Compound	Space group	System	Theory	Result	measured
AgBiGe2Se4	Cm	-	r2SCAN+D4	density 6.74 g/cm³; energy above competing phases 59 meV/atom	-
Bi5LaO9	Cm	-	r2SCAN+rVV10	density 8.89 g/cm³; energy above competing phases 73 meV/atom; cohesive energy 4.54 eV/atom	-
Ca3Cr2O12Si3	Ia-3d	-	r2SCAN+U	largest atomic moment 2.46 μB; magnetisation 0.00 T; lead of parallel spins over the best other order -1 meV per magnetic atom	-
MgBe3	Pm-3m	start: r²SCAN	G0W0@r2SCAN	lifetime of electrons at 2 eV by G0W0 7.7 fs; inelastic mean free path of electrons at 2 eV by G0W0 8.1 nm; lifetime of holes at 2 eV by G0W0 7.3 fs; inelastic mean free path of holes at 2 eV by G0W0 8.7 nm; inelastic mean free path of electrons at 5 eV by G0W0 2.4 nm	-
B3Lu3N	P-3m1	-	r2SCAN meta-GGA	bulk modulus 150 GPa	-
orthorhombic calcium zirconium oxide	-	-	r2SCAN meta-GGA	volume 12.9 Å³/atom	volume = 12.87 Å³/atom (diffraction)
Ca2FGa2InO12Si3	P21/m	-	r2SCAN, averaged at 300 K, over all directions	mean hole mass 3.94 mₑ	-
Al3Ir8Sc4Si	Pm-3m	-	r2SCAN meta-GGA	shear modulus 47 GPa; Young's modulus 131 GPa	-
K2MgO7V2	P-421m	-	r2SCAN+U	bulk modulus 41 GPa	-
AlLiNi2	I4/mmm	-	r2SCAN meta-GGA	phonon-limited resistivity at 300 K along the best direction in r2SCAN 2.87 μΩ cm; ratio of the highest to the lowest resistivity by direction in r2SCAN 1.78; phonon-limited resistivity at 77 K by Ziman's formula in r2SCAN 0.52 μΩ cm; rise of the phonon-limited resistivity with temperature at 300 K in r2SCAN 0.389 % per K; Drude lifetime of the electrons at 300 K in r2SCAN 30.9 fs; plasma energy in r2SCAN 6.25 eV	-
Ga19P7Se13	Cm	wavelength: 2090	crystal optics for second-harmonic generation (r2SCAN+rVV10's bands, shifted to HSE06's gap)	birefringence at 2090 nm 0.097; shortest phase-matched harmonic 1067 nm	-
BN3O7P4	Cc	-	r2SCAN, static, by perturbation theory	largest static d for like polarisations 2.10 pm/V; powder-averaged static d 1.41 pm/V	-